First-principles data

With r2SCAN, we obtain for AlAs2MgNa (space group P2/m, no. 10) a V/N of 22.5 Å³ per atom.
Calculations on cubic HgTe (space group F-43m, no. 216) (temperature: 300) with Boltzmann equation in r²SCAN+rVV10 yield a mean relative phonon linewidth at 300 K (BTE, r2SCAN) of 10.38 %.
With r²SCAN+rVV10, we obtain for InMgNbRu (space group F-43m, no. 216) a V/N of 16.7 Å³ per atom.
With r2SCAN, we obtain for the (11-20) surface of hexagonal ZrO (space group P-62m) a surface formation energy of 1.77 J/m^2.
Calculations on Co2Ti10N5TeI2 (space group P-4m2) (wavelength: 555, thickness: 200) with r²SCAN, for the best-conducting or the mean polarisation (remark: above a zero of ε1 at 1.86 eV that is too damped to count) yield an energy of the first plasmon for the polarisation of highest conductivity or averaged over polarisations of 13.96 eV.
When Mg0.2Zn0.8O (wurtzite, P63mc) is measured, the band gap is 3.58 eV (film, 300 K, UV-Vis transmittance and reflectance). Calculations on MgO5Zn4 (space group Cmc2_1, no. 36) with DD-r²SCANH with spin-orbit coupling yield a calculated bandgap energy of 4.09 eV.
Calculations on a (101) slab of α-MoSi2 (space group I4/mmm, no. 139) with r2SCAN yield a surface formation energy of 2.34 J/m^2.
Calculations on Nb2O3Ti (space group P4/mmm, no. 123) (gap: HSE06, wavelength: 310, period: 100, width: 30, height: 150) with r²SCAN+U, with independent particles yield an optical constant n of the film at a wavelength of 310 nm of 1.71 and a thin-film extinction coefficient (k) at λ = 310 nm of 1.74.
With r²SCANh, we obtain for CaMg2P2 (space group P-3m1, no. 164) (remark: without LO-TO splitting) a maximum zone-center phonon frequency (no LO-TO splitting) of 330 cm-1.
Calculations on a (101) slab of BiHMgSr (space group P4/nmm, no. 129) with r2SCAN yield a surface formation energy of 0.55 J/m^2.
With r2SCAN, we obtain for Ca2Cl2O (space group P2_1/c, no. 14) a ΔE_f of -2.92 eV per atom.
Calculations on KAgS (space group Cmcm) with r²SCANh yield a calculated smallest valence-to-conduction band separation at the same k-point of 3.47 eV, a bandgap calculated with spin–orbit coupling (SOC) of 3.05 eV, a calculated density of 3.71 g cm⁻³ and an energy relative to the most stable decomposition products of 11 meV per atom.